First-principles data

compound & space group & system & functional & calculated band gap [eV] & measured \\
\hline
TaSbO4 & C2/c & - & HSE06 hybrid DFT & 3.65 & TaSbO4 (Pna21): band gap 3.7 eV (powder, diffuse reflectance) \\
TiTaH₃ & Cmmm & - & r2SCAN meta-GGA & 0.00 & - \\
Cs₂Al[B(OH)₄](OH)₄ & P4/n & - & HSE06 hybrid DFT & 6.44 & - \\
SrTeO3 & P1 & no spin & r2SCAN meta-GGA & 4.18 & - \\
germanium difluoride & P2₁2₁2₁ & - & HSE06 hybrid DFT & 5.24 & - \\
CsIClF & R3m & - & HSE06 hybrid DFT & 3.76 & - \\
Sb2AsS2 & C2/m & - & r2SCAN+D4 & 0.41 & - \\
Mg3P2 & P-3m1 & - & DD-r2SCANH & 2.21 & Mg3P2 (Ia-3): band gap 1.6 eV (approximate value) \\
Sn₃Mo₄Te₈Cl₆ & P312 & - & HSE06 hybrid DFT & 1.26 & - \\
silicon oxide phosphate & R-3 & - & HSE06 hybrid DFT & 7.85 & - \\
RbPSe₂F₂ & C2/c & - & HSE06 hybrid DFT & 3.71 & - \\
Rb₅Ag₃Cr₄O₁₆ & P-3m1 & - & HSE06 hybrid DFT & 3.63 & - \\
CsHfIO6 & P2/c & - & HSE06 hybrid DFT & 2.75 & - \\
PbBi₂S₄ & R-3m & - & r2SCAN meta-GGA & 1.27 & - \\
CeHg₂O₂F₄ & P-3m1 & - & r2SCAN+rVV10 & 1.84 & - \\
FeAsTe & P21/c & - & HSE06 hybrid DFT & 1.54 & - \\
Sr3SnTe4 & Cm & - & r2SCAN+rVV10 & 1.34 & - \\
LiIO₂F₂ & Pnna & - & r2SCAN meta-GGA & 5.01 & - \\
ZnSiSb2 & I-42d & - & HSE06 hybrid DFT & 1.18 & - \\
WSCl4 & I4 & - & HSE06 hybrid DFT & 2.95 & - \\
wolframite-type indium vanadate & - & - & r2SCAN+rVV10 & 1.99 & - \\
Cs₂LaLuS₄ & P-3m1 & - & r2SCAN+rVV10 & 2.53 & - \\
BaMg₂Ge₂ & I4/mmm & - & r2SCAN meta-GGA & 0.00 & - \\
InAlS₃ & Cc & - & HSE06+D3 & 2.97 & - \\
SnClF₃ & I4mm & - & HSE06 hybrid DFT & 4.00 & - \\
Al(SeH)Se & Pma2 & - & HSE06 hybrid DFT & 3.84 & - \\
NaH₂SI & Pmma & - & HSE06+D3 & 5.03 & - \\
PbBI5 & I-4 & - & HSE06 hybrid DFT & 2.59 & - \\
zinc diphosphide & Pna2₁ & - & HSE06 hybrid DFT & 2.17 & ZnP2 (P41212): band gap 2.14 eV (300 K, indirect absorption edge) \\
K₃BaVS₅ & P6₃mc & - & r2SCAN+rVV10 & 0.35 & - \\
KNH2 & P21/m & - & optB86b-vdW & 2.24 & - \\
AlSiS₃ & C2/m & - & r2SCAN+rVV10 & 2.75 & - \\